First-principles data

## perovskite KMgF3 (Pm-3m), +1.5% uniaxial strain along [110]
HSE06@PBE results
theoretical band gap: 9.46 eV

## MnSi2 (I4/mcm)
revPBE results
theoretical band gap: 0.00 eV

## La₂Y₃LuO₉ (lanthanum yttrium lutetium oxide) (Cm)
GGA-PBE results
theoretical band gap: 3.64 eV

## chalcopyrite LiGaTe2 (I-42d)
HSE06@PBE results
theoretical band gap: 2.45 eV
measured: band gap = 2.41 eV

## 1T-SnSe2 (P-3m1)
GW (G0W0 from PBE) results
theoretical band gap: 0.73 eV
measured: band gap = 1.0 eV (n-type)

## CaAl₂HfO₆ (calcium aluminum hafnium oxide) (P4/mmm)
GGA-PBE results
theoretical band gap: 2.21 eV

## Mo₃WS₅Se₃ (Pm), +3% [010] uniaxial strain, lateral dimensions fixed
PBE+D3(BJ) results
theoretical band gap: 0.74 eV

## LiSbSeTe (P3m1)
PBE0 results
theoretical band gap: 1.87 eV

## HfSi₅N₈ (Pm)
HSE results
theoretical band gap: 4.28 eV

## CsO₃Cl (Pmn2₁), biaxially strained by +4.5% in the (100) plane, cell otherwise fixed
GGA-PBE results
theoretical band gap: 5.47 eV

## Nb₂ZrMoO₈ (niobium zirconium molybdenum oxide) (Pmm2)
GGA-PBE results
theoretical band gap: 0.00 eV

## intermetallic W₂ZnAl (P4/mmm)
PW91 results
theoretical band gap: 0.00 eV